- fcc copper: DFT (r2SCAN) V/N 11.4 A^3/atom [expt.: volume = 11.79 Å³/atom (293 K, diffraction)]
- GeBiSbTe4 in R-3m, uniaxial strain ∥ [1-100]: -1%: rVV10 V/N 33.1 A^3/atom
- Al2TiLaO6 in I-42m, at 1.5 gigapascals: DFT (PBE) V/N 10.2 A^3/atom
- Ga2InAs3 in I-4m2, biaxially strained by -1.6% in the (001) plane: DFT (PBEsol) V/N 24.0 A^3/atom
- Ni4PtCoFe2 in Pmm2, uniaxial strain ∥ [010]: +1.5%: EAM (force field) V/N 11.4 A^3/atom
- ZrHfCa2O6 in Fm-3m: DFT (PBEsol) V/N 13.6 A^3/atom
- CoCs3Br5 in I4/mcm: DFT-LDA V/N 34.9 A^3/atom [expt.: volume = 37.39 Å³/atom (diffraction)]
- hcp Zn in P63/mmc: DFT (PBE) V/N 15.3 A^3/atom [expt.: volume = 15.21 Å³/atom (diffraction)]